Calculated properties

Q: What does PBEsol give for Li2Pb2Se3 in C2/m, monoclinic?
A: The transverse speed of sound in a polycrystal is 1.540 km/s and the elastic Debye temperature is 174.3 K.

Q: What does HSE06 give for Cd4ZnO5 in R3m, rhombohedral (at 8 GPa)?
A: The calculated smallest direct gap is 1.014 eV and the median energy of the optical transitions is 5.071 eV.
Experimentally, Cd0.8Zn0.2O (alloy, Fm-3m) has an optical gap of 2.52 eV (film, Optical gap).

Task: estimate the PBEsol result for Pb8S3O2SeTe2 in Pmm2, orthorhombic.
Answer: density 8.159 g/cm³, mean distance to the nearest neighbour 2.664 Å, lattice constant a 4.137 Å, lattice constant b 11.72 Å, lattice constant c 8.900 Å and mean distance from the Pb site to its first shell of neighbours 2.787 Å

Q: What does LDA (VWN) give for VPt3 in Pm-3m (+1% biaxial strain in the (001) plane)?
A: The density of states within about 0.2 eV of the Fermi level is 1.100 states/eV per atom, the spin polarisation near the Fermi level is 74.18 % and the largest spin moment on one atom is 1.323 μB.
In experiments on unstrained VPt3 (phase not stated), the ordered moment is 1 μB (for V, 1.7 K, atomically ordered).

Q: What does HSE06 give for ScCa2TaO6 in Fm-3m, cubic?
A: The density is 5.193 g/cm³, the mean distance to the nearest neighbour is 2.143 Å, the lattice constant a is 8.011 Å and the mean distance from the Ca site to its 12 nearest neighbours is 2.833 Å.

Q: What does PBEsol+SOC give for RbTiSe2 in C2/c, monoclinic?
A: The largest spin moment on one atom is 0.822 μB and the largest orbital moment on one atom, in size is 0.007 μB.

Q: What does HSE06 give for BiSbSe3 in P2_1/m, monoclinic?
A: The calculated smallest direct gap is 0.951 eV.

Q: What does PBEsol give for hexagonal CrSi2 (remark: without LO-TO splitting)?
A: The highest zone-center phonon frequency is 483 cm⁻¹.
In the lab, CrSi2 (P6222) shows a highest zone-centre phonon of 456 cm⁻¹ (single crystal, 295 K, circularly polarised Raman).

Q: What does HSE06 give for ZnAlNSe in R3m, rhombohedral?
A: The formation energy is -0.7 eV per atom.

Task: estimate the LDA result for 2H-NbS2.
Answer: density of states within about 0.2 eV of the Fermi level 0.911 states/eV per atom

Q: What does MS1 give for ZrGaZn2 in I4/mmm, tetragonal?
A: The density of states within about 0.2 eV of the Fermi level is 0.539 states/eV per atom and the mean Fermi velocity is 5.821 10⁵ m/s.

Q: What does PET-MAD-S 1.6 (machine-learned potential) give for YAgTeSe in P2/m?
A: The volume is 27 Å³ per atom.

Task: estimate the LDA result for Rh2CoSi in I4/mmm, tetragonal.
Answer: bulk modulus 266 GPa

Task: estimate the r2SCAN result for Ni7Mg in Fm-3m, cubic (+1% biaxial strain in the (001) plane).
Answer: calculated band gap 0.0 eV

Q: What does r2SCAN give for AgRuNi2C in P4/mmm, tetragonal?
A: The density of states within about 0.2 eV of the Fermi level is 1.076 states/eV per atom, the shear modulus (Hill average) is 85.34 GPa, the Young's modulus (Hill average) is 226.9 GPa, the elastic constant C11 is 334.0 GPa, the elastic constant C12 is 166.5 GPa and the elastic constant C13 is 128.2 GPa.

Q: What does HSE06+D3 give for ScSF in Pmmn, orthorhombic?
A: The mean electron effective mass is 1.77 electron masses.